Simulation summary

Crystal, Space group, System, Functional, Result, observed
Cs₂BrCl₅, "P2₁/m, no. 11", -, r2SCAN+rVV10, total magnetic moment per atom 0.00 μB/atom, -
intermetallic HfAuAl, "Pnma, no. 62", -, r²SCAN, cell volume per atom 17.9 Å³/atom, -
Ca₃SrBr₄F₄, "P4mm, no. 99", -, DD-r2SCANH with spin-orbit coupling, "smallest vertical gap relative to the band gap Eg, both from DD-r2SCANH 0.00 eV", -
K₃SbSeS₃, "R3c, no. 161", -, r2SCAN+rVV10, E_form -1.07 eV/atom, -
RaAsS₃, "Cmc2₁, no. 36", -, r2SCAN+rVV10, E_form -1.13 eV/atom, -
Sn₂ScSbO₈, "P2, no. 3", -, r²SCAN, cell volume per atom 11.7 Å³/atom, -
intermetallic YPtAl, "P-62m, no. 189", -, "r2SCAN, from the optical spectrum", plasma frequency of the Drude term 3.69 eV, -
intermetallic Mg₃HfPd₄, "Im-3m, no. 229", "wavelength: 633, thickness: 10", GGA-PBEsol, smallest eigenvalue of the plasma frequency tensor 5.59 eV; reflectance R at λ = 633 nm 55 %; plasmonic quality factor −ε1/ε2 at 633 nm 0.36; CIE L* 78; red–green coordinate a* 1; CIELAB b* 5, -
intermetallic SnBi, "P-3m1, no. 164", -, r²SCAN, ρ_calc 7.32 g/cc; cohesive energy 2.72 eV/atom; total density of states (TDOS) at EF 0.105 per eV per atom, -
copper thorium telluride (CuTh₂Te₆), "P2₁/m, no. 11", -, r2SCAN+rVV10, spin polarization P of the electric current (P < 0 for minority spin) 0.0 %; √⟨v_F²⟩ 12.63 10⁵ m/s; lowest intraband plasma frequency over all polarization directions 0.26 eV; ρλ product 43.9 10⁻¹⁶ Ω m²; ρλ along the best axis 14.7 10⁻¹⁶ Ω m²; Drude plasma energy (maximum over directions) 6.51 eV, -
ThSb₂ (thorium diantimonide), "I4/mmm, no. 139", -, r2SCAN+rVV10, total magnetic moment per atom 0.00 μB/atom, -
LiAlSnS4, I-4, -, r²SCAN, total magnetic moment per atom 0.00 μB/atom, -
BaHI (barium hydride iodide), "P4/nmm, no. 129", -, GGA-PBEsol, cell volume per atom 27.4 Å³/atom, volume = 30.56 Å³/atom (diffraction)
Na2SrPb2Te4, R-3m, -, r²SCAN, E_form -1.01 eV/atom, -
TaO(PO₄) (tantalum oxyphosphate), "Imm2, no. 44", -, HSE, total magnetic moment per atom 0.00 μB/atom, -
RaPoO₃, "R3c, no. 161", -, HSE, theoretical minimum direct band gap 3.03 eV; ρ_calc 8.78 g/cc; energy above the convex hull of competing phases -44 meV/atom, -